Simulation summary

Formula; Space group; System; expt.; Theory; Result
Ti3Ru4Sb2; R3m; -; -; DFT (r2SCAN); "shear modulus 97 GPa; Young's modulus 251 GPa"
In2(CN2)3; R-3c; -; -; DFT (r2SCAN); electronic permittivity by r2SCAN 3.81
Nb2GeN; Cmcm; -; -; DFT (r2SCAN); net moment 0.0 μB/atom
Ca4Nb2O9; P21/c; -; -; hybrid DFT (HSE06); calculated band gap 4.6 eV
Na2ZnH2Te; Pmmn; -; -; an optimally tuned hybrid with spin-orbit coupling; calculated band gap 3.9 eV
PbMg4Zn14Sn3Te2O32; C2; -; -; hybrid DFT (HSE06); calculated band gap 2.8 eV
vulcanite cupric telluride; -; -; -; DFT (r2SCAN); "shear modulus 11 GPa; Young's modulus 28 GPa"
HfZrO4; P2/c; -; -; DFT (r2SCAN); "shear modulus 45 GPa; Young's modulus 125 GPa"
Cs3BiV2O8; P-3m1; (01-11) surface; -; DFT (r2SCAN); surface energy 0.3 J/m2
Mn3Pt; P-4m2; -; Mn3Pt (cubic L1_2, Pm-3m): band gap = 0 eV (metallic, no gap); DFT (r2SCAN); calculated band gap 0.0 eV
tungsten monoboride (001) surface; Pnma; -; -; DFT (r2SCAN); surface energy 2.8 J/m2
Cs3LaIrO6; R-3c; -; -; DFT (PBEsol); "density 6.19 g/cm³; energy above competing phases 12 meV/atom"
RbAu3Ga4; P4/mmm; -; -; r2SCAN+rVV10; energy of formation -0.2 eV/atom
Na3Sr2TaO6; C2/m; -; -; DFT (r2SCAN); net moment 0.0 μB/atom
Nb2CoAl3; P4/mmm; -; -; DFT (r2SCAN); energy of formation -0.4 eV/atom
In2Ge2O7; Fd-3m; neutral O vacancy; -; DFT (r2SCAN); change of the net moment by a vacancy 0.00 μB
δ-Ni3Sb; -; -; -; DFT (r2SCAN); bulk modulus 188 GPa
CsCu2NbSe2S2; Cc; -; -; hybrid DFT (HSE06); calculated band gap 2.5 eV
Cr4AlB5; Cmcm; -; -; DFT (r2SCAN); "density 5.55 g/cm³; energy above competing phases 9 meV/atom; cohesive energy 5.23 eV/atom; states at Fermi level 0.34 per eV per atom"
Nb2WO8; Pmmn; -; -; DFT (r2SCAN); "density 5.37 g/cm³; energy above competing phases 10 meV/atom; cohesive energy 6.63 eV/atom"
lutetium hydride oxide; F-43m; -; -; r2SCAN+U, at the ground state's structure; estimated depth of Ce³⁺'s 5d level below the conduction band 0.98 eV
spinel ZnGa2O4; Fd-3m; -; -; DFT (r2SCAN); calculated least direct gap 3.41 eV
La2CoHfO6; P21/c; -; -; r2SCAN+U; "density 7.65 g/cm³; energy above competing phases 2 meV/atom"
Ir2Ga2Sn (001) surface; P-4c2; -; -; DFT (r2SCAN); surface energy 1.4 J/m2
MnHf2N4; Pnnm; -; -; DFT (r2SCAN); "shear modulus 86 GPa; Young's modulus 229 GPa"
MgB2N2 (10-17) surface; R-3m; -; -; DFT (r2SCAN); surface energy 0.6 J/m2
Rb2PuO4; I4/mmm; -; -; DFT (r2SCAN); "mean surface energy of the equilibrium shape 0.27 J/m²; share of the equilibrium shape on its main form of face 61 %; flatness of the equilibrium shape 3.02; elongation of the equilibrium shape 1; sphericity of the equilibrium shape 0.72; formation energy of a 5 nm particle -2.408 eV per atom"
Zn3PbSn2P6; Fdd2; -; -; r2SCAN+rVV10; "density 5.03 g/cm³; cohesive energy 3.23 eV/atom"
Rb3Ca2F7; I4/mmm; -; -; r2SCAN+rVV10; bulk modulus 48 GPa
half-Heusler YPdSb; F-43m; -; -; DFT (r2SCAN); energy of formation -1.2 eV/atom
Cu2ScO4; C2/c; -; -; r2SCAN+U; "shear modulus 79 GPa; Young's modulus 207 GPa"
Y9Bi5O5; P4/n; -; -; r2SCAN+rVV10; net moment 0.0 μB/atom